DFT results

AgPdSn (Imm2) by OFR2 (remark: doubtful: it includes the strain energy of another functional's geometry) => enthalpy of formation -0.2 eV/atom
InO3Sc (P63/mmc) by DFT-PBEsol (remark: without LO-TO splitting) => highest-frequency Γ mode without LO–TO splitting 638 cm-1
GaB4N4Sb (Imm2) by PET-MAD-S 1.6 (machine-learned potential) (remark: doubtful: it relaxed to a cell whose proportions differ from the given one's by over 8%) => atomic volume 9 Å³ per atom
O4VZr (Pc) by r²SCAN+rVV10 => atomic volume 11 Å³ per atom
Pb3S3SeSn (R3m) by DFT-PBEsol => atomic volume 26 Å³ per atom
wolframite-type magnesium tungstate (P2/c), -0.8% biaxial strain in the (001) plane by HSE06+BSE => binding energy of the lowest Q = 0 exciton 1.063 eV, lowest dipole-allowed exciton energy 4.069 eV, refractive index at 589 nm including excitonic effects 2.213 [experiment: unstrained MgWO4 (P2/c): refractive index 2.167 (at 1064 nm, greatest principal value, prisms)]
PdRhTi4 (P4/mmm) by MACE-MPA-0 (machine-learned potential) => enthalpy of formation -0.5 eV/atom
Al4As6In3Sb (Cm) by SevenNet-l3i5 (machine-learned potential) => maximum phonon frequency at Γ (simulation cell) 335.1 cm-1